Calculated properties

At the vdW-DF2 level, Ba4Ru3O10 in Cmce, No. 64 shows a formation energy of -2.25 eV atom⁻¹. According to rVV10, beta-Ba2TiO4 has a formation energy of -3.24 eV atom⁻¹. As measured, it has a formation enthalpy of -2243 kJ/mol. At the DFT-PBEsol level, B20 FeSi shows a formation energy of -0.62 eV atom⁻¹. When it is measured, the formation enthalpy is -78.659 kJ/mol (298 K). According to DFT-r2SCAN, LaCuOTe in P4/nmm has a formation energy of -2.09 eV atom⁻¹. At the optB86b-vdW level, YNi2B2C in I4/mmm, No. 139 shows a formation energy of -0.56 eV atom⁻¹. At the rev-vdW-DF2 level, CsCl-type CsI in Pm-3m, No. 221 shows a formation energy of -1.61 eV atom⁻¹. When CsI (Pm-3m) is measured, the formation enthalpy is -346.6 kJ/mol (B2, 298.15 K). According to DFT-HSE06, B2 GdRh has a formation energy of -0.89 eV atom⁻¹. In experiments on it, the formation enthalpy is -140 kJ/mol (give or take 0.022, by direct synthesis calorimetry). According to rev-vdW-DF2, rutile-type FeF2 has a formation energy of -1.98 eV atom⁻¹. Measurements on it find a formation enthalpy of -711.3 kJ/mol, or -2.457 eV/atom (298 K). According to rVV10, C15 HfMo2 has a formation energy of -0.14 eV atom⁻¹. In experiments on HfMo2 (Fd-3m), the formation enthalpy is -19.2 kJ/mol (powder, high-temperature direct synthesis calorimetry). At the B3LYP level, Eu3In2P4 in Pnnm, No. 58 shows a formation energy of -1.00 eV atom⁻¹. According to r2SCAN+D3, A15 V3Si in Pm-3n has a formation energy of -0.54 eV atom⁻¹. As measured, it has a formation enthalpy of -37 kcal/mol (A15, 298 K). According to BLYP, YNiC2 in Amm2, No. 38 has a formation energy of -0.35 eV atom⁻¹.